Computed values

| formula | space group | case | theory | remark | result | experiment |
|---|---|---|---|---|---|---|
| CdNa2GeS4 | I-4 | - | hybrid DFT (HSE06) | - | calculated least direct gap 3.47 eV; calculated band gap with spin-orbit coupling 3.44 eV; density 2.95 g/cm³; energy above competing phases 7 meV/atom | - |
| CdNi2Pr2 | Cmmm | - | DFT (r2SCAN) | 4f moments left out | net moment 0.00 μB per atom | - |
| L21-AlTiNi2 | - | - | DFT (r2SCAN) | - | shear modulus 72 GPa; Young's modulus 190 GPa | AlTiNi2 (phase not stated): Young's modulus = 262.3 GPa (reaction phase in brazed joint, nanoindentation) |
| PtNi2LaB | Imma | (011) slab, spin-paired calculation | DFT (r2SCAN) | - | surface energy 1.39 J/m² | - |
| CuSrF4 | I4/mcm | - | r2SCAN+U | - | density 4.45 g/cm³; energy above competing phases -9 meV/atom | - |
| Y2PdZn16 | R3m | - | DFT (r2SCAN) | - | net moment 0.00 μB per atom | - |
| Fe2Ba3O6 | I4/mmm | - | r2SCAN+rVV10 | - | energy of formation -2.50 eV per atom | - |
| chalcopyrite-type ZnSiP2 | - | - | the study of doping limits (r2SCAN, against HSE06's band edges) | - | n-type doping limit below the conduction-band bottom -0.07 eV; p-type doping limit above the valence-band top -0.08 eV; lower doping limit -0.08 eV | - |
| ReCd15Hg16O16Se16 | P1 | - | DFT (r2SCAN) | - | energy of formation -0.60 eV per atom | - |
| ZrHf | P4/mmm | - | r2SCAN+rVV10 | - | density 9.90 g/cm³; energy above competing phases 106 meV/atom; cohesive energy 6.25 eV/atom; states at Fermi level 1.39 per eV per atom | - |
| Ni2PrSi2 | I4/mmm | - | DFT (r2SCAN) | - | volume 15.8 Å³ per atom | volume = 15.72 Å³/atom (diffraction) |
| In3AsS2 | Immm | - | r2SCANh | - | volume 22.4 Å³ per atom | - |
| MgGeAs2 | I-42d | (110) surface | DFT (r2SCAN) | - | surface energy 0.67 J/m² | - |
| AlLaLi | Pnma | - | DFT (r2SCAN) | - | volume 24.2 Å³ per atom | - |
| Li3VO4 | Pmn21 | - | hybrid DFT (HSE06) | - | calculated band gap 5.74 eV | optical gap = 3.87 eV (single crystal, UV-visible transmission edge) |
| Nb2Co3Si | P63/mmc | - | DFT (r2SCAN) | - | bulk modulus 210 GPa | - |
| rutile (TiO2) | - | interstitial P (P_i) | r2SCAN, against HSE06's band edges | - | defect's deepest level, from the nearer band edge 0.22 eV | - |
| NiGeSb | Pbca | (001) slab, spin-paired calculation | DFT (r2SCAN) | - | work function 4.79 eV | - |
| anti-CdI2-type Ti2O | - | spin-paired calculation | DFT (r2SCAN) | - | energy of formation -1.98 eV per atom | - |
| Y4C7 | P21/c | - | r2SCANh | - | volume 14.4 Å³ per atom | - |
| MoIn2O6 | P42/mnm | - | hybrid DFT (HSE06) | - | calculated least direct gap 2.40 eV; calculated band gap with spin-orbit coupling 2.40 eV; density 6.37 g/cm³ | - |
| Nb8Co8Sr15NaO48 | F-43m | - | r2SCAN+U | - | shear modulus 110 GPa; Young's modulus 275 GPa | - |
| Ti3Te4 | C2/m | - | DFT (r2SCAN) | - | bulk modulus 53 GPa | - |
| Ni5Na4O10 | P-1 | - | r2SCAN+U | - | energy of formation -1.28 eV per atom | - |